Calculated properties

Al4Fe3 in I4/mmm, #139 was studied in r2SCAN (remark: the magnetic order is undecided), where its largest atom-resolved magnetic moment equals 2.41 μB, its saturation magnetic polarisation J_s equals 0.55 T, its absolute value of the spin polarization at E_F equals 15 % and its energy gain of the FM state over the most stable alternative spin configuration equals 2 meV per magnetic atom.
The (01-13) surface of N3YZr2 in P-3m1, #164 was studied in r²SCAN+rVV10, where its E_surf equals 2.04 J/m^2.
The (11-20) surface of La3NiPt in R3, #146 (ISPIN = 1) was studied in r2SCAN, where its E_surf equals 0.81 J/m^2.
DyF7Hf in P2_1, #4 was studied in G0W0 from r²SCAN, before the exciton (remark: 4f levels left out), where its one-shot GW bandgap before subtracting the exciton binding energy equals 11.51 eV.
In2MoO6 in P321 was studied in r2SCAN, where its formation energy equals -1.93 eV/atom.
Within PBEsol, H_i in As2LiPd7 in I4/mmm, #139 is found to have a single-atom hydrogen binding energy in the host of 0.47 eV, a relaxation volume Ω_rel of an interstitial hydrogen atom of 2.0 Å³ and a net cell magnetic moment change ΔM for one added H atom of 0.00 μB.
Rh2O3(II)-type Ga2O3 was studied in HSE06, where its atomic volume equals 9.4 Å^3/atom. In experiments on Ga2O3 (C2/m), the volume is 10.44 Å³/atom (273 K, diffraction).
CsCuSe4Sm2 in Cmcm, #63 was studied in r2SCAN, where its modulus of rigidity (G) equals 26 GPa and its Young's modulus E equals 67 GPa.
Within r²SCAN+rVV10, the (100) surface of Zr3Ge2 in P4/mbm is found to have a work function Φ of 3.70 eV.
Within r2SCAN, Ce2Ge7Ir12 in P-6, #174 (remark: the magnetic order is undecided) is found to have a magnetic moment per atom of 0.03 Bohr magnetons per atom.
Mg3Se2Te in Cmc2_1, #36 was studied in r²SCAN+rVV10, where its formation energy equals -1.30 eV/atom.
CoNiSi4 in R-3m, #166 was studied in PBEsol, where its ρ equals 5.03 g/cm3, its formation energy with respect to competing phases equals -21 meV/atom and its DOS at the Fermi level equals 0.18 per eV per atom.
otavite (CdCO3) in R-3c was studied in HSE06, where its computed min. direct gap equals 5.62 eV and its computed band gap including spin-orbit coupling equals 4.74 eV.
M-NdO4Ta was studied in r²SCAN+rVV10, where its modulus of rigidity (G) equals 71 GPa and its Young's modulus E equals 186 GPa.
The (110) surface of chalcopyrite AgAlTe2 was studied in r2SCAN, where its ionization energy equals 5.62 eV.
Within r²SCAN+rVV10, Au3Bi5Na2 in Ibam, #72 is found to have a magnetic moment per atom of 0.00 Bohr magnetons per atom.